Simulation summary

Crystal, Symmetry, System, Theory, Remark, Volume [Å³/atom], observed
wurtz-stannite Cu₂MgSiS₄, -, (010) in-plane biaxial strain of -1.2%, LDA, -, 17.7, "unstrained Cu2MgSiS4 (Pmn21): volume 18.83 Å³/atom (293 K, diffraction)"
HfSiO4, I41/amd, -, PET-OMat-S+D3(BJ) (machine-learned potential), -, 10.8, volume 10.73 Å³/atom (diffraction)
IrBaGeO₆, #149, -, r2SCAN, not the ground state, 14.6, -
ScAgSe₂, #166, -, rMS-RPBEl, -, 22.4, -